Crystal  Symmetry  Case  lab value  Functional  Remark  Result
MoN  #194  -1.2% biaxial strain parallel to (11-20)  -  DFT-PBEsol  -  lowest ω_opt(Γ) (< 0 if imaginary) 119.2 cm-1
HfZrGe2O8  I-4m2  +0.8% biaxial strain in the (100) plane  -  PET-MAD-S 1.6 (machine-learned potential)  -  strain energy 2.279 meV atom⁻¹; mean in-plane stress (negative in compression) 3.830 GPa
Ni5Au  #123  -  -  DFT-r2SCAN  -  atomic volume 11.8 Å3/atom
TaRhCu2  #119  -  -  DFT-r2SCAN  -  electronic density of states near the Fermi level (within about 0.2 eV) 0.564 states/eV per atom; mean carrier speed at the Fermi energy 2.087 10⁵ m/s; directionally averaged bare plasma frequency 2.554 eV; in-plane Drude plasma frequency 2.926 eV; c-axis unscreened plasma energy 1.567 eV; (ρλ)_avg over directions 24.18 10⁻¹⁶ Ω m²
HfPtPdCu  I-4m2  +1.6% biaxial strain in the (001) plane  -  DFT-PBEsol  without LO-TO splitting  highest-frequency Γ mode without LO–TO splitting 176 cm-1
Ca3AlO  Pm-3m  -1% uniaxial strain along [110]  -  DFT (LDA)  -  electronic density of states near the Fermi level (within about 0.2 eV) 0.739 states/eV per atom
TiCd2  P6/mmm  -  -  DFT-PBEsol  -  magnetization M 0.04 μ_B/atom
YLu3Co4C4  #121  -  -  DFT-r2SCAN  -  calculated band-gap energy 0.00 eV
Y2Sc3In2N7  #160  -4.5% biaxial strain parallel to (0001)  -  optB86b-vdW  -  calculated E_g^dir 0.799 eV
SrGeF  R-3m  -  -  mBJ  -  harmonic average of the effective mass of holes over crystal directions 1.997 m_e
HgMn3S2Te2  R3m  on the lattice of HgZn3S2Te2  -  DFT-PBEsol  without LO-TO splitting  highest-frequency Γ mode without LO–TO splitting 323 cm-1
ordered SrTe0.2Se0.8  #139  at p = 1 GPa  -  DD-RSH-CAM  -  calculated band-gap energy 3.42 eV
KBiTe2  #160  -  -  RS-DDH+SOC  -  calculated band-gap energy 0.83 eV
CoPt3  #221  -1.5% biaxial strain parallel to (001)  -  DFT-r2SCAN  -  lowest ω_opt(Γ) (< 0 if imaginary) 109.9 cm-1
ordered Sc0.5In0.25Al0.25N  #160  -  -  optB88-vdW  -  calculated E_g^dir 1.637 eV
Ga3Al2P2Sb3  R3m  -  -  DFT-PBEsol  -  atomic volume 25.2 Å3/atom
BP  P-6m2  -  BP (F-43m): volume 11.68 Å³/atom (diffraction)  rVV10  -  atomic volume 16.6 Å3/atom
La4PSbBi2  P2/m  -  -  WC  -  electronic density of states near the Fermi level (within about 0.4 eV) 0.241 states/eV per atom
TiSiC2  #160  +2% biaxial strain parallel to (0001)  -  r²SCAN+D3(BJ)  -  calculated band-gap energy 1.34 eV
Al4AsSb3  P3m1  -  -  DFT-r2SCAN  -  heat of formation -0.31 eV/atom
VPt  Pm-3m  on the lattice of VRu  -  BLYP  -  magnetization M 0.90 μ_B/atom
CdHg2ZnTe4  P-4m2  +2% biaxial strain in the (110) plane  -  DFT-HSE06  -  unit-cell parameter a 4.552 angstrom; length of lattice vector c 13.20 angstrom; mass per unit volume 6.622 g/cc; nearest-neighbor distance averaged over all atoms 2.794 angstrom; shortest Zn–neighbor distance in the first coordination shell 2.709 angstrom; maximum first-shell bond length around zinc 2.709 angstrom
ordered Hg0.4Zn0.6S0.6Se0.4  #160  -  -  r²SCAN+D3(BJ)  -  m_e* 0.08 m_e
NaIrTe2  #194  (0001) in-plane biaxial strain of +1.5%, no out-of-plane cell relaxation  -  DFT-r2SCAN  without LO-TO splitting  highest-frequency Γ mode without LO–TO splitting 171 cm-1
SrPd2SiP  #107  fixed SrPd2GeP cell  -  DFT-PBEsol  -  electronic density of states near the Fermi level (within about 0.2 eV) 0.452 states/eV per atom
LaY2Cu3O6  #12  -  -  PBEsol+U  doubtful  harmonic average of the effective mass of holes over crystal directions 3.474 m_e
AuCu  #141  -  -  DFT-PBEsol  -  calculated band-gap energy 0.00 eV
Ti2ZrC  #12  -  -  DFT-PBEsol  -  electronic density of states near the Fermi level (within about 0.2 eV) 0.866 states/eV per atom; isotropic shear modulus μ (Hill approximation) 50.11 GPa; Hill-averaged Young's modulus 132.3 GPa; directionally averaged bare plasma frequency 3.634 eV; (ρλ)_avg over directions 12.47 10⁻¹⁶ Ω m²; Poisson's ratio (Voigt–Reuss–Hill average) 0.320
TiFe4Au  #216  -  -  DFT-PBEsol  doubtful  heat of formation -0.17 eV/atom
SrCuSi  #109  -  -  PET-MAD-S 1.6 (machine-learned potential)  -  lowest ω_opt(Γ) (< 0 if imaginary) 101.8 cm-1
KIn2F7  #65  -  -  DFT-PBEsol  doubtful  harmonic average of the effective mass of holes over crystal directions 3.983 m_e
FeCo2Sb  #139  -1.5% biaxial strain parallel to (001)  -  CHGNet 0.3.0 (machine-learned potential)  without LO-TO splitting  highest-frequency Γ mode without LO–TO splitting 161 cm-1